Within DFT (PBEsol), Pt₄Pd₅Ge₄ (space group I4/m, tetragonal) is found to have a volume of 15 Å³/atom.

GaS(100) (space group Pnnm, orthorhombic) (10.4 Å thin film) was studied in DFT (PBEsol), where its surface energy equals 0.2 J/m2.

A neutral Ca-site vacancy (V_Ca) in Ca₂IrO₄ (space group Cmmm, orthorhombic) (28-atom supercell) was studied in DFT-LDA, where its density of states within about 0.4 eV of the Fermi level equals 0.530 states/eV per atom.

In substituting for Hg in Cu2HgI4 (space group P-42m) (1 in 4) was studied in HSE06 hybrid DFT (remark: doubtful: the moment doesn't fit the electron count, so bands are partly filled on this k-mesh), where its theoretical widest gap near the Fermi level equals 0.992 eV, its theoretical gap between filled and empty levels equals 0.000 eV, its net spin moment of the cell equals 0.500 μB and its largest spin moment on one atom equals 0.157 μB. As measured, Cu2HgI4 (I-42m) has a band gap of 1.96 eV (film, optical measurement).

Within r2SCAN meta-GGA, the neutral He interstitial (Heᵢ) in MnTiF₆ (space group Fm3̄m, cubic) (32-atom supercell) is found to have a largest shift of a host atom of 0.006 Å.

The (11-20) surface of RuCoNi2 (space group R-3m) (7.6 Å film) was studied in mTASK (remark: doubtful), where its work function equals 3.5 eV.

Within r2SCAN meta-GGA, a 2D sheet of InAlTe₃ (space group R3m, rhombohedral) (1 ML) is found to have a theoretical band gap of 0.0 eV.

A neutral O vacancy (4-fold site) in CsFeMo2O8 (space group P-3) (36-atom cell) was studied in DD-RSH-CAM (remark: not the ground state), where its theoretical gap between filled and empty levels equals 2.498 eV and its largest spin moment on one atom equals 4.445 μB.

Within HSE06 hybrid DFT, the (11-20) surface of CrIr (space group P-6m2) (6.6 Å film) (remark: doubtful: it includes the strain energy of another functional's geometry) is found to have a surface energy of 3.1 J/m2.

Within DFT (PBEsol), a neutral Te-site vacancy (V_Te) (6-fold site) in BaCaZnTe₃ (space group Cmcm, orthorhombic) (relative to the pure elements, supercell of 36 atoms) is found to have a formation energy of 2.9 eV.

Within DFT-LDA, neutral Ti on the Nb site (Ti_Nb) in Ti₅NbC₃N₃ (space group P3m1, trigonal) (48-atom supercell) is found to have a density of states within about 0.4 eV of the Fermi level of 0.341 states/eV per atom.

Within r²SCAN+SOC, the neutral C interstitial (Cᵢ) in Ca₉Bi₃N₂ (space group P3̄m1, trigonal) (28-atom supercell) is found to have a density of states within about 0.4 eV of the Fermi level of 0.079 states/eV per atom.

Within r2SCAN meta-GGA, Ga substituting for Zn (site 1 of 2) in CdZn2Se3 (space group P3m1) (1 in 8) is found to have a lattice constant a of 4.140 Å, a lattice constant c of 10.19 Å, a mean distance from the doped site to its 4 nearest neighbours of 2.556 Å and a change in volume per atom of 1.859 %.

Cd on the Mg site (Cd_Mg) in CaMg₄Sn₃ (space group P4/mmm, tetragonal) (x_Cd = 12.5%) was studied in DFT (PBEsol), where its density of states within about 0.4 eV of the Fermi level equals 0.289 states/eV per atom.

A 2D sheet of SiSbTe₃ (space group R3̄, rhombohedral) (1 ML) was studied in HSE12s, where its electron affinity equals 3.8 eV.

Within DFT (PBEsol), Ta₇GeCo₄ (space group Imma, orthorhombic) (widely separated impurity pair) is found to have an interaction energy of the pair (negative for attraction) of 0.012 eV.

NaCdPS₄(100) (space group I4̄, tetragonal) (12.8 Å thin film) was studied in r2SCAN meta-GGA, where its ionization energy equals 6.3 eV.

Within DFT (PBEsol), a neutral Sb-site vacancy (V_Sb) (6-fold site) in MnSb₄Se₇ (space group C2/m, monoclinic) (relative to the pure elements, supercell of 36 atoms) (remark: not the ground state; doubtful) is found to have a formation energy of 1.1 eV.

MgCd₄Se₅(100) (space group I4̄, tetragonal) (19.1 Å thin film) was studied in HSE06 hybrid DFT, where its ionization energy equals 6.1 eV.

A neutral Cl-site vacancy (V_Cl) in SrInClBr₂ (space group P2₁/m, monoclinic) (30-atom supercell) was studied in HLE16 (remark: doubtful: a label or description may not fit the structure that was computed), where its largest spin moment on one atom equals 0.142 μB.

Y₂S₂Te (space group Immm, orthorhombic) was studied in HSE06 hybrid DFT, where its shear modulus (Hill average) equals 24.03 GPa, its Young's modulus (Hill average) equals 62.20 GPa, its Poisson's ratio (Hill average) equals 0.294, its longitudinal speed of sound in a polycrystal equals 4.502 km/s, its transverse speed of sound in a polycrystal equals 2.431 km/s and its elastic Debye temperature equals 259.5 K.

A 2D sheet of PVS₄ (space group C2/m, monoclinic) (1 ML) was studied in rVV10, where its formation energy equals -0.5 eV/atom.

Ga4Se3STe2 (space group Cm) was studied in DFT (PBEsol), where its formation energy equals -0.5 eV/atom.

Pb on the Bi site (Pb_Bi) in Cu₂BiO₄ (space group C2/c, monoclinic) (1-in-4 replacement) was studied in r²SCAN+rVV10 (remark: doubtful), where its substitution energy equals 0.8 eV.